CsCd4P3 [P4/mmm]; r2SCAN meta-GGA; density: 5.312 g/cm³; mean distance to the nearest neighbour: 2.800 Å; lattice constant a: 4.443 Å; lattice constant c: 10.70 Å; mean distance from the Cd site to its 9 nearest neighbours: 2.985 Å
Ca2AlTaO6 [Fm-3m]; DD-r2SCANH; calculated band gap: 6.27 eV
Ga6As5Sb [P-4m2]; r2SCAN meta-GGA; calculated smallest direct gap: 0.616 eV
Ti3Si4C7 [R3m]; AM05 (remark: doubtful: it includes the strain energy of another functional's geometry); energy of formation: -0.12 eV per atom
GaBiO4 [Cmmm]; HSE06 hybrid DFT; calculated smallest direct gap: 1.091 eV
beta-MoB, +2.4% equibiaxial strain in (100); revTPSS; density of states within about 0.2 eV of the Fermi level: 0.468 states/eV per atom; mean Fermi velocity: 5.783 10⁵ m/s; energy relative to the unstrained cell: 22.02 meV/atom; mean in-plane stress, positive in tension: 14.05 GPa
AgSnCl3 [P1]; SevenNet-l3i5+D3(BJ) (machine-learned potential) (remark: without LO-TO splitting); top optical phonon: 234 cm⁻¹
ordered BaGa0.5Al3.5 [P-4m2]; GGA-PBEsol (remark: without LO-TO splitting); top optical phonon: 347 cm⁻¹
CsIrTe2 [P-3m1]; optB86b-vdW; volume: 30.9 Å³ per atom
Cu2ZrP2 [P-3m1], uniaxial [0001] strain of +4.5%; r2SCAN+SOC; density of states within about 0.2 eV of the Fermi level: 0.156 states/eV per atom; energy relative to the unstrained cell: 18.22 meV/atom; uniaxial stress, positive in tension: 8.255 GPa
V6Nb [R-3]; GGA-PBEsol; bulk modulus: 191 GPa
ordered Cs0.5Rb0.5LiSe [P4mm]; r2SCAN meta-GGA; energy of formation: -1.39 eV per atom
AgAlTe2 [P-4m2]; GGA-PBEsol; bulk modulus: 50 GPa
CN6O [Pnma], under 8 GPa; HSE06+D3(BJ); volume: 10.1 Å³ per atom [experimental value: CN6O (Pnma) at ambient pressure: volume 13.58 Å³/atom (150 K, diffraction)]
GeF4 [I-43m], under 6 GPa; rVV10 (remark: without LO-TO splitting); top optical phonon: 720 cm⁻¹
NiAlP [F-43m]; r2SCAN meta-GGA (remark: without LO-TO splitting); top optical phonon: 321 cm⁻¹
RhNiAg4 [Pmmm]; optB86b-vdW; density of states within about 0.2 eV of the Fermi level: 0.786 states/eV per atom; spin polarisation near the Fermi level: -17.53 %; largest spin moment on one atom: 0.440 μB
Cs2MoOF5 [I4mm], -3.6% biaxial strain parallel to (001), zero out-of-plane strain; mBJ; net moment: 0.11 μB per atom
La2Si2O7 [C2/m], keeping the La2Ti2O7 lattice; GGA-PBEsol (remark: without LO-TO splitting); top optical phonon: 920 cm⁻¹
CsAgTe [P-6m2]; r2SCAN meta-GGA; lattice constant a: 4.830 Å; lattice constant c: 5.620 Å; density: 5.388 g/cm³; mean distance to the nearest neighbour: 3.179 Å
RhPt2Sn [P4/mmm], uniaxial [110] strain of -2.4%; r2SCAN meta-GGA; mean transverse strain: 0.729 %
Ti2Mo2C3 [C2/m], keeping the Ti2Cr2C3 lattice; PBEsol+DMFT; calculated band gap: 0.00 eV
Rb2AsF5 [I4mm]; GGA-PBEsol; energy of formation: -2.49 eV per atom
Nb3VO10 [Pm]; rVV10; lattice constant a: 6.632 Å; lattice constant b: 3.777 Å; lattice constant c: 7.123 Å; density: 4.558 g/cm³; mean distance to the nearest neighbour: 1.816 Å; β of the conventional cell: 90.98 °
ordered HgSi0.25Ge0.75Te [P3m1], -1.5% equibiaxial strain in (0001); DFT-LDA (remark: doubtful); energy relative to the unstrained cell: 2.491 meV/atom
ordered Mg0.75Zn0.25O [Pmmm], +2.4% equibiaxial strain in (001); HSE06 hybrid DFT; calculated smallest direct gap: 5.105 eV
Ni3Co [Pm-3m], on the lattice of Ni3Sn; GGA-PBEsol; calculated band gap: 0.00 eV
BaCo2F6 [P-31m], uniaxial [11-20] strain of +1.6%; r2SCAN meta-GGA (remark: without LO-TO splitting); top optical phonon: 448 cm⁻¹
Cu3P2 [P-4m2]; MACE-MPA-0 (machine-learned potential); bulk modulus: 108 GPa
ordered Ga0.625Al0.375Te0.125Se0.875 [P3m1], -0.75% equibiaxial strain in (0001); r2SCAN+D3(BJ); lattice constant a: 3.763 Å; lattice constant c: 32.76 Å; density: 4.587 g/cm³; mean distance to the nearest neighbour: 2.456 Å; shortest distance from Se to its first shell of neighbours: 2.446 Å; longest distance from Se to its first shell of neighbours: 2.459 Å
LiNO2 [Amm2]; PBEsol+D3; volume: 11.8 Å³ per atom
AgPbSeF [P4/nmm], -1% biaxial strain in the (001) plane; N12; energy relative to the unstrained cell: 1.056 meV/atom; mean in-plane stress, positive in tension: -0.779 GPa